DFT results

tetragonal PtO; DFT-HSE06; calculated smallest direct gap: 0.967 eV
AgCu₂PS₄ in Pmn2₁, orthorhombic, -0.8% biaxial strain in the (001) plane; B3PW91; calculated smallest direct gap: 2.982 eV
InAl₂PAs₂ in I4̄m2, tetragonal, -2% uniaxial strain along [110]; M05; calculated smallest direct gap: 2.860 eV
YFI2 in P63/mmc, -1.5% biaxial strain in the (11-20) plane; HSE06+D3; calculated smallest direct gap: 3.510 eV; strain energy: 2.125 meV atom⁻¹; average in-plane stress (tensile positive): -0.715 GPa
Sr₂STe in R3m, rhombohedral; DFT-PBEsol; calculated smallest direct gap: 2.074 eV
Ga₂S₃ in Pbcn, orthorhombic; DFT-HSE06; calculated smallest direct gap: 1.793 eV; vs experimental value: Ga2S3 (Cc): band gap 3.4 eV
AgSeO3 in P-1; r2SCAN+D3(BJ) (remark: doubtful: it relaxed to a cell whose proportions differ from the given one's by over 8%); calculated smallest direct gap: 0.374 eV
AgRb₂VO₄ in I4̄2m, tetragonal, at 2.5 GPa; BLYP; calculated smallest direct gap: 2.737 eV
Ge₅S₄Se in C2/m, monoclinic; PBE0-1/3 (remark: doubtful: the k-mesh, or the interpolation on it, may be too coarse); calculated smallest direct gap: 0.809 eV
BaCuScSe₃ in P2₁/m, monoclinic; vdW-DF3-opt1; calculated smallest direct gap: 0.372 eV
GeIBr₂ in C2/m, monoclinic, at 6 GPa; rVV10; calculated smallest direct gap: 1.409 eV
ZrGeO₄ in Pmn2₁, orthorhombic; DFT-PBEsol; calculated smallest direct gap: 1.972 eV
MgZnO₂ in P4/mmm, tetragonal, -1.5% uniaxial strain along [110]; r2SCAN+D3(BJ); calculated smallest direct gap: 3.737 eV; vs experimental value: MgZnO2 (alloy, P63mc): band gap 4.5 eV (film)
Mg₄ZnO₅ in Immm, orthorhombic, at 2 GPa; DFT-HSE06; calculated smallest direct gap: 5.563 eV
Ga₃Al₃Sb₄As₂ in P3m1, trigonal; HSE12; calculated smallest direct gap: 1.178 eV
Cd₃HgS₃Se in R3m, rhombohedral; DFT-HSE06; calculated smallest direct gap: 1.479 eV